Calculated properties

| Compound | Space group | System | Method | Remark | Result | experiment |
|---|---|---|---|---|---|---|
| AgInS₂ | I4̄2d, No. 122 | cell parameters taken from AgGaS₂ | HSE06@PBE | - | theoretical band gap 1.6 eV | unstrained AgInS2 (chalcopyrite, I-42d): band gap = 1.9 eV (direct, at unspecified low temperature, electroreflectance) |
| GeO₄Sn₃ | Cm, No. 8 | P = 8 GPa | GW (G₀W₀@PBE) | - | theoretical band gap 1.2 eV | - |
| Ge₃Si₂Sn | Imm2, No. 44 | - | optB88-vdW | - | bulk modulus 60 GPa | - |
| AuPb₄Pd | I422, No. 97 | ε_biax = -1.2% in the (001) plane | GGA-PBEsol | - | density of states within about 0.2 eV of the Fermi level 0.432 states/eV per atom | - |
| PtS₃SeTa | - | 2D slab, +2% in-plane biaxial strain | GGA-PBEsol | - | mean distance to the nearest neighbour 2.424 Å; height between the outermost atoms 3.158 Å; shortest distance from Ta to its first shell of neighbours 2.331 Å; longest distance from Ta to its first shell of neighbours 3.049 Å | - |
| Cs₂Se₃ | Cmc2₁, No. 36 | - | r²SCAN | - | volume 39 Å³/atom | volume = 37.86 Å³/atom (diffraction) |
| SiGe | Amm2 | -1.2% biaxial strain in the (100) plane | GGA-PBE | - | hole mass (harmonic mean over directions) 0.176 m_e; energy relative to the unstrained cell 3.542 meV/atom; mean in-plane stress, positive in tension -2.149 GPa | - |
| Hf₂O₈TiZr | Pmm2, No. 25 | P = 15 GPa | HSE | - | theoretical band gap 3.9 eV | - |
| O₈TiV₂W | P2/m, No. 10 | +3% strain applied along the [001] axis | GGA-PBE | - | density of states within about 0.4 eV of the Fermi level 0.458 states/eV per atom; spin polarisation near the Fermi level 77.88 %; largest spin moment on one atom 1.396 μB; energy relative to the unstrained cell 4.548 meV/atom; uniaxial stress, positive in tension 4.905 GPa | - |
| CsCl-type AgZn | - | - | r²SCAN | - | volume 16 Å³/atom | volume = 15.72 Å³/atom (diffraction) |
| HfSe₈Sn₃ | Cmmm, No. 65 | - | GGA-PBEsol | - | lattice constant a 10.35 Å; lattice constant b 11.22 Å; lattice constant c 5.208 Å; density 6.404 g/cm³; mean distance to the nearest neighbour 2.784 Å; shortest distance from Se to its first shell of neighbours 2.616 Å | - |
| WZ AsIn | - | - | PET-OMAD-S (machine-learned potential) | - | lowest optical phonon at the zone centre (negative if imaginary) 40.24 cm⁻¹ | - |
| CrO₂S₂V | Cmmm, No. 65 | - | GGA-PBE | - | density of states within about 0.2 eV of the Fermi level 0.428 states/eV per atom; spin polarisation near the Fermi level 62.28 %; largest spin moment on one atom 2.529 μB | - |
| Cl₃PY₂ | P4/mmm, No. 123 | +3% strain applied along the [110] axis | GGA-PBEsol | - | density of states within about 0.2 eV of the Fermi level 0.268 states/eV per atom; energy relative to the unstrained cell 6.271 meV/atom; uniaxial stress, positive in tension 2.590 GPa | - |
| SiGe3 | P-6m2 | -1% uniaxial strain along [1-100] | GFN1-xTB (tight binding) | - | lowest optical phonon at the zone centre (negative if imaginary) 43.75 cm⁻¹ | - |
| Cs2BaPbI6 | P4/mmm | - | PBE+D3 | - | formation energy -1.7 eV/atom | - |
| BiCaFeO₆Sr | F4̄3m, No. 216 | - | CHGNet 0.3.0 (machine-learned potential) | not the ground state | volume 14 Å³/atom | - |
| B1 INa | - | - | r²SCAN | - | volume 34 Å³/atom | volume = 33.90 Å³/atom (diffraction) |
| O₄SiSn | C2, No. 5 | - | GGA-PBEsol | - | electron effective mass 0.64 m_e | - |
| RbMg3NiF9 | P-6c2 | - | PBE+U | - | volume 18 Å³/atom | - |
| Mn2GaAl2Ge | P4mm | - | r2SCAN+rVV10 | doubtful: it includes the strain energy of another functional's geometry | formation energy -0.2 eV/atom | - |
| Mg₂STe | P3m1, No. 156 | ε_biax = -1% in the (112̄0) plane | PBE0@PBE | - | theoretical smallest direct gap 3.026 eV | - |
| B2 MnNi | - | - | GGA-PBEsol | - | density of states within about 0.2 eV of the Fermi level 0.777 states/eV per atom; mean Fermi velocity 3.461 10⁵ m/s; spin polarisation near the Fermi level -63.10 %; largest spin moment on one atom 3.333 μB | - |
| MnFePd2 | Pmmm | on the lattice of MnFeNi2 | GGA-PBE | - | mean distance to the nearest neighbour 2.525 Å; mean distance from the Pd site to its 12 nearest neighbours 2.562 Å | - |
| ZrAlCSi | R3m | - | PET-OMat-S (machine-learned potential) | - | volume 15 Å³/atom | - |
| alpha-CsI₃Pb | Pm3̄m, No. 221 | - | GGA-PBEsol | - | shear modulus (Hill average) 7.47 GPa; Young's modulus (Hill average) 19.61 GPa; elastic constant C11 43.68 GPa; elastic constant C12 4.27 GPa; elastic constant C44 3.37 GPa | - |
| HfNbVIrO8 | Pmmm | - | r²SCAN | doubtful: it includes the strain energy of another functional's geometry | formation energy -2.5 eV/atom | - |
| As₂W | C2/m, No. 12 | - | r²SCAN | - | volume 17 Å³/atom | - |
| CoNiTi2O6 | R3 | +1% uniaxial strain along [0001] | GGA-PBEsol | - | volume 10 Å³/atom | - |
| IrCo5 | C2/m | - | LDA | - | density of states within about 0.2 eV of the Fermi level 1.489 states/eV per atom; spin polarisation near the Fermi level -22.71 %; largest spin moment on one atom 1.693 μB | - |
| HfO₆Pb₂Zr | P4/mmm, No. 123 | P = 12 GPa | LDA | - | lowest optical phonon at the zone centre (negative if imaginary) -150.2 cm⁻¹ | - |
| Sr2FeTaO6 | P4/mmm | - | GGA-PBEsol | - | density of states within about 0.2 eV of the Fermi level 0.268 states/eV per atom; spin polarisation near the Fermi level -42.89 %; largest spin moment on one atom 3.027 μB | - |